Measurements on unstrained SiO2 (P41212) find a highest zone-centre phonon of 1196 cm⁻¹ (powder, infrared spectroscopy). Within LDA, alpha-cristobalite SiO2 (shear strain of +2.25% between the [001] and [100] directions) (remark: without LO-TO splitting) is found to have a highest zone-center phonon frequency of 1189 cm⁻¹. Within optB88-vdW, hexagonal TaWS4 (space group #187) is found to have a density of states within about 0.2 eV of the Fermi level of 0.395 states/eV per atom. Within PBE+D3(BJ), orthorhombic RuCuPCl (space group #25) is found to have a volume of 17.8 Å³ per atom. Experiment gives Ni2Ta (Cr2Al type, I4/mmm) at ambient pressure a = 3.16, c = 7.95 Å (X-ray powder diffraction). MoSi2-type Ni2Ta (at a pressure of 10 GPa) was studied in PBEsol, where its lattice constant a equals 3.092 Å, its lattice constant c equals 7.707 Å, its density equals 13.45 g/cm³, its mean distance to the nearest neighbour equals 2.532 Å, its shortest distance from Ta to its first shell of neighbours equals 2.539 Å and its longest distance from Ta to its first shell of neighbours equals 2.562 Å.